First-principles data

Crystal & Space group & System & Functional & Remark & Result & observed \\
\hline
LuScAl2O6 & #121 & at the lattice parameters of LaScAl2O6 & r2SCAN meta-GGA & without LO-TO splitting & highest phonon wavenumber at q = 0 (without LO–TO splitting) 762 cm⁻¹ & - \\
Sn3Si & P3m1 & - & DFT (PBE) & - & N(E) within ~0.2 eV of E_F 0.091 states/eV per atom & - \\
SbNbP2Br2 & P-6m2 & - & r2SCAN+rVV10 & - & calculated bandgap energy 0.00 eV & - \\
Sc2InGaO6 & #146 & - & mBJ & - & calculated bandgap energy 5.71 eV & - \\
GeTiO3 & #99 & - & DFT (PBEsol) & - & calculated bandgap energy 1.55 eV & - \\
Y3CuAg2Mg3 & #38 & - & r2SCAN meta-GGA & - & density 5.021 g cm⁻³; mean nearest-neighbour distance 2.856 Å; cell parameter a 4.779 Å; lattice parameter b 12.69 Å; unit-cell edge length c 6.753 Å; ⟨d_NN⟩ (Cu site, 8-fold coordination) 2.843 Å & - \\
Sb4S4BrI3 & #6 & -0.5% axial strain in the [001] direction & PET-OMat-S+D3(BJ) (machine-learned potential) & - & atomic volume 28.2 Å³ per atom & - \\
HfSSe & P3m1 & -3.6% biaxial strain in the (0001) plane & MACE-MPA-0+D3(BJ) (machine-learned potential) & - & atomic volume 21.5 Å³ per atom & - \\
Ag2PdAl & P3m1 & at 2.5 GPa & r2SCAN meta-GGA & - & N(E) within ~0.2 eV of E_F 0.348 states/eV per atom & - \\
MgRuAs2 & #160 & - & DFT (PBE) & - & N(E) within ~0.2 eV of E_F 0.918 states/eV per atom; ⟨v_F⟩ 3.299 10⁵ m/s & - \\
4H-carborundum & #186 & +1% equibiaxial strain in (11-20) & DFT (PBEsol) & - & out-of-plane strain normal to (11-20) -0.320 % & - \\
La3Si2 & #127 & -2.4% (001) biaxial strain, out-of-plane dimension fixed & SCAN & - & calculated bandgap energy 0.00 eV & - \\
Zr2InC MAX phase & P63/mmc & -3% uniaxial strain along [0001] & DFT (PBEsol) & - & atomic volume 17.6 Å³ per atom & - \\
MgMnS2 & #12 & under +2.25% shear between [001] and [010] & DFT (PBE) & - & mean nearest-neighbour distance 2.441 Å; shortest bond length from Mn to its first coordination sphere 2.397 Å; maximum distance from Mn to its first-shell neighbors 2.591 Å & - \\
nickel (Ni) & #225 & - & r2SCAN meta-GGA & - & elastic constant C12 171.5 GPa; elastic constant C44 148.1 GPa; largest local magnetic moment (spin contribution) 0.825 μ_B; VRH Poisson's ratio 0.285; aggregate compressional wave velocity V_P 6.266 km/s; polycrystalline shear wave velocity 3.436 km/s & C12 147.3 GPa (cubic, single crystal, 298 K), C44 124.2 GPa (fcc), ordered moment 0.6 μB (fcc, for Ni, 0 K, neutron diffraction), Poisson's ratio 0.3 (fcc), longitudinal speed of sound 5.63 km/s (from measured elastic properties), transverse speed of sound 3078 m/s (293 K, unmagnetized, hard) \\
NiN & F-43m & - & DFT (PBEsol) & - & N(E) within ~0.2 eV of E_F 0.884 states/eV per atom; ⟨v_F⟩ 4.951 10⁵ m/s; VRH shear modulus G 29.79 GPa; isotropic Young's modulus in the Voigt–Reuss–Hill (VRH) scheme 85.80 GPa; elastic constant C11 256.9 GPa; elastic constant C12 229.2 GPa & - \\
Sc2LaAlO6 & R3 & - & MACE-MPA-0 (machine-learned potential) & - & atomic volume 12.2 Å³ per atom & - \\
Mo4S5SeTe2 & P3m1 & at 2 GPa & rev-vdW-DF2 & doubtful & N(E) within ~0.4 eV of E_F 0.116 states/eV per atom & - \\
potassium trifluorocobaltate(II) (KCoF3) & #123 & pressure: 6 GPa & r2SCAN meta-GGA & doubtful: the run may have ended in a false, metastable or unconverged electronic or spin state & N(E) within ~0.4 eV of E_F 0.671 states/eV per atom; largest local magnetic moment (spin contribution) 2.720 μ_B & KCoF3 (P4/mmm) at ambient pressure: ordered moment 3.33 μB (powder, for Co, neutron diffraction) \\
WTeO6 & #25 & - & DFT (PBEsol) & - & calculated bandgap energy 0.00 eV & - \\
GeSb2S2Te2 & - & 2D slab & DFT (PBEsol) & doubtful & ionisation energy 5.20 eV & - \\
InPN2 & P3m1 & on the lattice of InBN2 & DFT-LDA & - & N(E) within ~0.2 eV of E_F 0.474 states/eV per atom; ⟨v_F⟩ 3.149 10⁵ m/s & - \\
Ti2CS2 & I4/mmm & on the lattice of Hf2CS2 & DFT (PBEsol) & - & calculated bandgap energy 0.00 eV & - \\
chromous iodide (CrI2) & #4 & +4.5% (010) biaxial strain, out-of-plane dimension fixed & SCAN & doubtful & hole effective mass (harmonic mean over directions) 2.416 m_0 & - \\
Ga4N & P-43m & - & DFT-LDA & - & atomic volume 15.7 Å³ per atom & - \\
GaAlSeS & #156 & +2.4% (0001) biaxial strain, out-of-plane dimension fixed & PBE+D3(BJ) & - & softest optical mode frequency at q = 0 (negative if unstable) 21.65 cm⁻¹ & - \\
cubic perovskite lead(II) zirconate & - & - & DFT (PBE) & - & density 7.855 g cm⁻³; mean nearest-neighbour distance 2.265 Å; cell parameter a 4.184 Å; ⟨d_NN⟩ (Zr site, 6-fold coordination) 2.092 Å & density 7.9826 g/cm³ (cubic perovskite, 520 K, X-ray density from lattice constant), a = 4.16 Å (cubic perovskite, paraelectric, 523 K) \\
Zr3Ti3WN7 & #8 & - & DFT (PBE) & - & calculated bandgap energy 0.00 eV & - \\
YGaO3 & #12 & - & DFT (PBEsol) & - & density 5.125 g cm⁻³; mean nearest-neighbour distance 1.918 Å; cell parameter a 13.25 Å; lattice parameter b 3.355 Å; unit-cell edge length c 6.110 Å; conventional-cell β 99.59 degrees & - \\
NiSi & Pmmn & - & r2SCAN meta-GGA & - & incompressibility 184 GPa & bulk modulus 162 GPa (powder, 300 K, diamond anvil cell XRD to 44 GPa) \\
Ba2In2O5 & Pmm2 & - & DFT (PBE) & - & atomic volume 17.6 Å³ per atom & Ba2In2O5 (Ima2): volume 16.97 Å³/atom (diffraction) \\
W2MoReS8 & #25 & - & GFN1-xTB (tight binding) & doubtful: it relaxed to a cell whose proportions differ from the given one's by over 8% & incompressibility 55 GPa & - \\